Compound; Space group; Functional; Remark; E_form [eV per atom]; expt.
Hf2CoCuGe2; P3m1; DFT-PBEsol; -; -0.64; -
TaNb3AsP3; Cm; SOGGA; -; -1.02; -
BaMgS2O8; R-3; DFT-PBEsol; -; -2.20; -
Ti2Rh; I4/mmm; DFT (LDA); -; -0.65; -
hexagonal barium bromide; P-62m; MACE-MPA-0+D3(BJ) (machine-learned potential); -; -2.55; BaBr2 (Pnma): formation enthalpy -757.2 kJ/mol (quoted from a thermochemical compilation)
ScHf2Zr2; C2/m; DFT-HSE06; -; 0.09; -
Ba2Ca2GaSn; P-1; DFT-HSE06; -; -0.38; -
W2CuNi; Pmm2; DFT-r2SCAN; -; 0.24; -
CaScPt2Zn; I-4m2; SevenNet-0 (machine-learned potential); -; -0.93; -
Mg4SSeTe2; R3m; DFT (LDA); -; -1.07; -
PdCuGa4; P4/mmm; rev-vdW-DF2; doubtful: it includes the strain energy of another functional's geometry; -0.24; -
Ag2ScSn; P4/mmm; PET-OMat-S (machine-learned potential); -; -0.30; -
Cr3Si-type trimolybdenum silicide; -; MACE-MPA-0 (machine-learned potential); -; -0.32; formation enthalpy -116.4 kJ/mol (298 K, Knudsen effusion)
Ba3SrTa2O9; P-3m1; SevenNet-0 (machine-learned potential); -; -3.03; -
TiNbGaAl; Pmmm; DFT-HSE06; -; -0.46; -
HfPtS4; P-3m1; HSE06+D3(BJ); doubtful: it includes the strain energy of another functional's geometry; -1.18; -